- MgCuSnGeO6 (#146): GGA-PBEsol net magnetic moment μ 0.10 μ_B/atom
- Ba2SnTiO6 (Amm2), +1.5% uniaxial strain along [001], other dimensions held: GGA-PBEsol (remark: doubtful) directionally averaged hole effective mass (harmonic mean) 1.141 m₀
- CaCuGaP2 (#119): PET-OMat-S (machine-learned potential) C44 3.53 GPa
- bcc elemental tantalum: GGA-PBEsol C44 77.15 GPa, direction-averaged ω_p 9.073 eV, mean ρ_0 × λ over crystal directions 4.137 10⁻¹⁶ Ω m², Voigt-Reuss-Hill Poisson ratio ν_VRH 0.349, polycrystalline longitudinal elastic wave velocity v_l 4.225 km s⁻¹, transverse acoustic velocity v_T in polycrystalline form 2.036 km s⁻¹; vs measured: C44 82.5 GPa (single crystal, 293 K, adiabatic), plasma energy 7.2 eV (295 K, Drude fit), Poisson's ratio 0.35 (body-centered cubic), longitudinal speed of sound 4159 m/s, or 4.159 km/s (293 K), transverse speed of sound 2090 m/s (isotropic, derived from tabulated elastic moduli)
- Ta2NbSi6 (#21), +3% biaxial strain in the (001) plane: r²SCAN average volume per atom 15.2 A^3/atom
- Ti2NbN3 (#164): PET-MAD-S 1.6 (machine-learned potential) bulk modulus K 262 GPa
- antiperovskite Sc3AlC: rSCAN average volume per atom 18.3 A^3/atom
- NaLaHf2O6 (#225): GW (G₀W₀@PBE) (remark: doubtful: the step to a band edge, which was taken from another method's bands, may not hold here) calculated smallest valence-to-conduction band gap at the same k-point 4.321 eV
- Co2NiSn (#216): MACE-MPA-0 (machine-learned potential) C11 163.8 GPa, C12 170.9 GPa, C44 77.80 GPa
- ScAl5WO12 (#1): GGA-PBEsol (remark: doubtful) directionally averaged hole effective mass (harmonic mean) 1.411 m₀
- 2H-tungsten(IV) telluride (#194), +0.75% biaxial strain in the (0001) plane: rev-vdW-DF2 average volume per atom 25.8 A^3/atom
- TiPt2NiSi4 (#6), -2% uniaxial strain along [010]: GGA-PBE distance from platinum to the furthest atom in its first coordination sphere 2.956 Å, average Poisson strain 0.730 %
- Cr3Si (Pm-3n), +1% biaxial strain in the (110) plane: PET-OMat-S (machine-learned potential) E_strained − E_unstrained 3.209 meV atom⁻¹, mean in-plane stress σ_∥ (positive = tensile) 4.407 GPa
- Na2Zn2CSe (#99), +1.5% uniaxial strain along [110]: GGA-PBEsol E_strained − E_unstrained 0.945 meV atom⁻¹, uniaxial stress (tension positive) 1.190 GPa
- GeC3O8 (#5), +1% uniaxial strain along [100]: r²SCAN average volume per atom 8.9 A^3/atom
- defect chalcopyrite zinc gallium sulfide (#82), +2% biaxial strain in the (001) plane: SCAN electron effective mass m* 0.24 m₀
- SiGe (#160), +0.8% biaxial strain in the (0001) plane: GGA-PBEsol (remark: without LO-TO splitting) highest optical phonon frequency at Γ 453 1/cm; vs measured: Si0.5Ge0.5 (diamond-type random alloy, Fd-3m): highest zone-centre phonon 490 cm⁻¹ (film, 300 K, Raman scattering)
- CoFe (#38): MEAM (force field) average volume per atom 11.5 A^3/atom; vs measured: CoFe (Pm-3m): volume 11.66 Å³/atom (diffraction)
- 2H-gallium monophosphide: MACE-MPA-0 (machine-learned potential) (remark: without LO-TO splitting) highest optical phonon frequency at Γ 349 1/cm; vs measured: GaP (F-43m): highest zone-centre phonon 364.2 cm⁻¹ (far-infrared ellipsometry)
- K6TaNbSe16 (#5), -1% biaxial strain in the (001) plane: GGA-PBE E_strained − E_unstrained 0.481 meV atom⁻¹, mean in-plane stress σ_∥ (positive = tensile) -0.224 GPa
- InGaAsSb (#156), +1% biaxial strain in the (0001) plane: r²SCAN N(E) within ~0.2 eV of E_F 0.091 states/eV per atom
- Hf2GeSiO8 (#82), +1.5% biaxial strain in the (110) plane: HSE06@PBE calculated VBM–CBM gap 6.22 eV
- AgLiCaS2 (#119): r²SCAN electron effective mass m* 0.27 m₀
- ScBN2 (#39), on the lattice of AlBN2: LDA calculated smallest valence-to-conduction band gap at the same k-point 0.947 eV